First-principles data

When KNa2H3F6 (space group C2/m) is calculated with DFT (PBEsol), the formation enthalpy is -2.3 eV per atom.
We ran r2SCAN meta-GGA on wurtzite ZnSe (space group P63mc) and found that its average κL at 300 K is 17.69 W/m-K, its phonon thermal conductivity κph in the plane normal to c at 300 K is 17.36 W/m-K, its lattice thermal conductivity parallel to c (300 K) is 18.36 W/m-K and its directionally averaged lattice thermal conductivity at 300 K without isotope scattering is 18.71 W/m-K. In experiments on ZnSe (F-43m), the thermal conductivity is 18 W/(m K) (polycrystal, CVD) and the thermal conductivity is 18 W/(m K) (300 K, CVD material). In experiments on ZnSe (cubic, F-43m), the thermal conductivity is 18 W/(m K) (single crystal).
We ran PET-OMat-S (machine-learned potential) on intermetallic RuGa2 (space group P4/mmm) and found that its average volume per atom is 17 Å^3/atom.
When Ga2Al3As2Sb3 (space group R3m) (at 1.5 GPa) is calculated with AM05, the computed bandgap is 0.5 eV.
When the cesium tin cadmium telluride Cs2SnCd2Te4 (space group C2/m) is calculated with EV93, the orientationally averaged effective hole mass (harmonic average) is 0.922 mₑ.
When SnPb3F4Br4 (space group Cm) (-0.8% uniaxial strain along [010]) is calculated with optB88-vdW (remark: doubtful: the cells may differ in a second way, such as a distortion that only some of them made, so their differences needn't come from the stated change), the computed bandgap is 2.8 eV.
We ran r2SCAN meta-GGA on intermetallic CaNiZnAl2 (space group I4mm) (on the lattice of SrNiZnAl2) (remark: without LO-TO splitting) and found that its highest optical phonon frequency at Γ is 288 cm⁻¹.
We ran HSE03 on intermetallic WMoRu2 (space group P4/mmm) and found that its computed bandgap is 0.0 eV.
We ran DFT-LDA on the cesium magnesium tin silicide Cs4Mg2SnSi (space group Amm2) (remark: doubtful: it includes the strain energy of another functional's geometry) and found that its formation enthalpy is -0.1 eV per atom.
We ran DFT (PBEsol) on InSbS4 (space group C2/m) and found that its lowest optical phonon frequency at Γ (imaginary shown as negative) is 66.53 cm⁻¹.
When the tantalum titanium aluminum boride TaTi2AlB (space group P4/mmm) is calculated with HSE06 hybrid DFT, the average volume per atom is 15 Å^3/atom.
When Cu5Bi (space group C2/m) is calculated with rev-vdW-DF2, the computed bandgap is 0.0 eV.
When BaSbO3 (space group R3) (on the lattice of BaBiO3) is calculated with RS-DDH, the computed bandgap is 3.8 eV. When unstrained BaSbO3 (breathing-distorted cubic perovskite, Fm-3m) is measured, the smallest direct gap is 2.54 eV (powder, 300 K, diffuse reflectance spectroscopy).
When the hafnium zirconium titanium telluride HfZrTiTe6 (space group P3m1) is calculated with BEEF-vdW, the near-Fermi-level density of states (DOS, window half-width ≈ 0.2 eV) is 0.389 states/eV per atom.
We ran r2SCAN meta-GGA on the lanthanum silver oxide LaAgO3 (space group Ama2) (remark: without LO-TO splitting) and found that its highest optical phonon frequency at Γ is 617 cm⁻¹.
When intermetallic IrCu8 (space group I4/mmm) is calculated with BEEF-vdW, the average volume per atom is 13 Å^3/atom.